Hf2GaC(11-20) (space group P63/mmc), thickness t = 4.9 Å / HSE06 / calculated E_gap 0.0 eV
Pb4MgS3Se2 (space group I4mm) / HSE06 / calculated E_gap 1.4 eV
Cd5Pb3Sn2Se4Te6 (space group C2) / LDA (remark: doubtful: the gap is so narrow that the bands may be crossed or inverted) / calculated E_gap 0.0 eV
WNi2(110) (space group Immm), thickness t = 4.2 Å / HSE06 / calculated E_gap 0.0 eV
ordered Na0.5Li0.5N3 (space group P2/m) / HSE06 / calculated E_gap 5.2 eV
Pd3CuIn2 (space group P4/mmm), (110) surface, 6.9 Å film / HSE06 / calculated E_gap 0.0 eV
YInSe3 (space group P21/m) / HSE12 / calculated E_gap 2.6 eV
La3LuAl4O12 (space group Im-3m) / HISS / calculated E_gap 5.6 eV
lead metastannate(110) (space group C2/m), thickness t = 12.7 Å / r²SCAN / calculated E_gap 2.4 eV; vs experimental value: bulk PbSnO3 (Fd-3m): band gap 2.8 eV (powder, UV-vis diffuse reflectance)
BaCdS2O8 (space group P-1) / PBEsol / calculated E_gap 4.5 eV
ordered Mg0.2Cd0.8Te (space group R3m) / HSE06 / calculated E_gap 1.7 eV
Zn2Ga2Al3 (space group C2/m), (100) surface, 11.4 Å film / HSE03 / calculated E_gap 0.0 eV
LaAuAsH (space group P3m1), (11-20) surface, 6.5 Å film / HSE06 / calculated E_gap 0.7 eV
Zr3Ag5, (110)-oriented film, thickness ~7 Å, Zn replacing the outermost Ag atoms / optB88-vdW / calculated E_gap 0.0 eV
VS (space group Pnma) / HISS / calculated E_gap 0.0 eV
SbSeCl (space group P3m1), free-standing 2D crystal, 2 ML / r²SCAN / calculated E_gap 0.8 eV
CoAuAgSn2 (space group P3m1), (11-20) surface, 4.3 Å film / HSE06 / calculated E_gap 0.0 eV
PbF3(001) (space group Fm-3m), thickness t = 9.0 Å / HSE06 / calculated E_gap 4.1 eV
SrAu2In (space group P63/mmc), (10-10) surface, 4.1 Å film / PBEsol / calculated E_gap 0.0 eV
BaSr4Ca8 (space group C2/m), (110) surface, 5.2 Å film / r²SCAN / calculated E_gap 0.0 eV
TaPd3, (10-10)-oriented film, approximately 14 Å in thickness, {10-10}-oriented with respect to the parent hexagonal axes / HSE06 / calculated E_gap 0.0 eV
WSSe (space group Pnnm) / rev-vdW-DF2 / calculated E_gap 0.9 eV; vs experimental value: WSSe (P3m1): optical gap 1.84 eV (film, 1 layer, photoluminescence band centre)
AsSeCl (space group C2/m), free-standing 2D crystal, 3 ML / r²SCAN / calculated E_gap 1.3 eV
Li6VSbO8 (space group P2) / B1WC / calculated E_gap 3.8 eV
Be4Sn4P4BiSb3 (space group P1) / HSE06 / calculated E_gap 0.6 eV
Cu2SiS3 (space group Cmc21) / HSEsol / calculated E_gap 2.5 eV; vs experimental value: Cu2SiS3 (phase not stated): band gap 2.56 eV
Ta3CSe3 (space group R-3), free-standing 2D crystal, 1L / rVV10 / calculated E_gap 0.0 eV
NaCuZrTe3(001) (space group Pnma), thickness t = 16.3 Å / HSE06 / calculated E_gap 0.8 eV
BaYIn2(110) (space group P4/mmm), thickness t = 5.5 Å / r²SCAN / calculated E_gap 0.0 eV
KHSe3(001) (space group P-1), thickness t = 18.9 Å / HSEsol / calculated E_gap 1.7 eV
Hf2Ru6C (space group Fm-3m), (111) surface, 13.7 Å film / r²SCAN / calculated E_gap 0.0 eV
Nb4Mo, (110)-oriented film, film thickness ~10 Å, {310}-oriented with respect to the parent cubic axes / HSE06 / calculated E_gap 0.0 eV